[optB88-vdW] TiPtSi2 (No. 31), (100)-oriented surface, slab thickness = 8.1 Å: average DOS within approximately ±0.2 eV of the Fermi level = 0.479 states/eV per atom
[DFT (r2SCAN)] HfZrTiN3 (No. 44), neutral antisite Ti on the Hf sublattice (TiHf), 30-atom supercell: average DOS within approximately ±0.4 eV of the Fermi level = 0.396 states/eV per atom
[DFT (LDA)] MgCdZnO3 (No. 44), (100)-oriented surface, slab thickness = 6.7 Å: electron affinity (EA) = 4.9 eV
[DFT (PBE)] tetragonal strontium acetylide, Ba atom occupying a Sr lattice site (BaSr), sublattice concentration 1/8: substitution energy = 0.4 eV
[hybrid DFT (HSE06)] SiSn (Pmma), (100) surface, 16.6 Å film, hydrogen-capped: electron affinity (EA) = 3.6 eV
[DFT (r2SCAN)] Cd5S4Se (R3m), (11-20) surface, 4.2 Å film: electron affinity (EA) = 3.7 eV
[optB88-vdW] WMoTe4 (No. 11), P atom occupying a Te lattice site (PTe) (site 4 of 4), with 6.25% phosphorus: average DOS within approximately ±0.4 eV of the Fermi level = 0.327 states/eV per atom
[TASK] zirconium(IV) oxide (No. 137), N atom occupying an O lattice site (NO), with 25% nitrogen: theoretical max. energy gap near EF = 1.041 eV, theoretical HOMO-LUMO gap = 0.793 eV; vs measured: undoped ZrO2 (tetragonal, P42/nmc): band gap = 5.8 eV
[DFT (PBEsol)] orthorhombic lanthanum orthotantalate: bulk modulus = 133 GPa
[DFT (PBE)] ZrTiC2 (No. 59), (010)-oriented surface, slab thickness = 9.1 Å: average DOS within approximately ±0.2 eV of the Fermi level = 0.180 states/eV per atom
[DFT (PBEsol)] GeSiO4 (No. 4), (001)-oriented surface, slab thickness = 21.1 Å: valence band maximum below the vacuum level = 8.1 eV
[DFT (r2SCAN)] Ba2ZrSnO6 (No. 123), Nb atom occupying a Zr lattice site (NbZr), sublattice concentration 1/4 (remark: doubtful): theoretical max. energy gap near EF = 2.653 eV; vs measured: undoped BaZr0.5Sn0.5O3 (alloy, Pm-3m): band gap = 4.2 eV (UV-vis diffuse reflectance at room temperature)
[PET-OMAD-S (machine-learned potential)] TaSi4C5 (P3m1), B substituting for C (site 5 of 5), 1 in 20: substitution energy = 1.1 eV
[PBE+D3(BJ)] W4SSe7 (No. 6), Bi atom occupying a Se lattice site (BiSe) (site 6 of 7), with 14.3% bismuth: a = 5.683 Å, lattice parameter b = 3.242 Å, length of lattice vector c = 13.23 Å, doped-site bond distance d_avg, averaged over the 3 nearest neighbours = 2.928 Å, ΔV_atom/V_atom = 3.787 %
[HSE06@PBE] AsSbI6 (R3), sheet, 1 layer: theoretical bandgap energy = 2.7 eV
[DFT (r2SCAN)] SnPb2SiGe4 (No. 82): average DOS within approximately ±0.4 eV of the Fermi level = 0.079 states/eV per atom, ΔH_mix relative to SnSi3Ge4 (I-42m) and SnPb3Ge4 (I-42m) = 14.26 meV/atom
[LDA (VWN)] fcc nickel monohydride: average DOS within approximately ±0.4 eV of the Fermi level = 0.536 states/eV per atom
[SCAN] In3AlGa2P5As (No. 1): electron effective mass m* = 0.10 m₀
[DFT (PBEsol)] CaAlSi, (11-20) film, about 10 Å thick (on the ordered crystal's own axes), with Sr for the outermost Ca: average DOS within approximately ±0.2 eV of the Fermi level = 0.464 states/eV per atom
[PET-OMAD-S (machine-learned potential)] Ru2AlGe (No. 123): V/N = 13 Å³ per atom
[PBE0] Sn2S3Se (No. 44): theoretical max. energy gap near EF = 2.064 eV, theoretical HOMO-LUMO gap = 2.064 eV
[rev-vdW-DF2] ScGeSbTe4 (No. 160): V/N = 30 Å³ per atom
[rev-vdW-DF2] aluminium antimonide (No. 119), (100)-oriented surface, slab thickness = 10.9 Å: average DOS within approximately ±0.2 eV of the Fermi level = 0.469 states/eV per atom
[WC] NbMoS3Se, Cl atom occupying a S lattice site (ClS) (site 1 of 3) in a sheet, with 16.7% chlorine (remark: doubtful: the average over energy may be far from the value at the Fermi level itself, and can even change the other way): average DOS within approximately ±0.4 eV of the Fermi level = 0.302 states/eV per atom
[PBE+D3(BJ)] In2AlPSb2 (No. 8) (remark: doubtful: it includes the strain energy of another functional's geometry): E_f = -0.1 eV per atom
[DFT (PBEsol)] Al5BN6 (R3), neutral Al vacancy (site 2 of 3), 48-atom cell: mean outward displacement of first-shell atoms from the defect site = 0.194 Å, maximum host-atom displacement = 0.286 Å
[DFT (PBE)] W2SSe3 (No. 156), neutral Se vacancy defect (VSe) (site 3 of 3), 24-atom host supercell, chemical potentials taken from the elemental phases (remark: doubtful: it includes the strain energy of another functional's geometry): E_form = 2.5 eV
[SevenNet-0 (machine-learned potential)] Bi4O4TeSe (No. 65): transverse acoustic velocity vT in polycrystalline form = 1.785 km/s, Debye temperature from elastic constants = 219.5 K
[PBE+U] WMoO6 (No. 103), vanadium atom occupying a W lattice site, sublattice concentration 1/4 (remark: doubtful: the moment doesn't fit the electron count, so bands are partly filled on this k-mesh): theoretical HOMO-LUMO gap = 0.000 eV
[PET-OMAD-S (machine-learned potential)] Hf3Si3N8 (No. 146): V/N = 12 Å³ per atom
[DFT (PBE)] K2Ge2CS (No. 156), (11-20)-oriented surface, slab thickness = 3.5 Å: surface energy γ = 0.0 J/m^2
[PBE+D4] chalcopyrite magnesium silicon nitride: theoretical max. energy gap near EF = 3.532 eV, theoretical HOMO-LUMO gap = 3.532 eV; vs measured: MgSiN2 (wurtzite-type superstructure, orthorhombic, Pna21): band gap = 5.6 eV (powder, X-ray absorption and emission spectroscopy)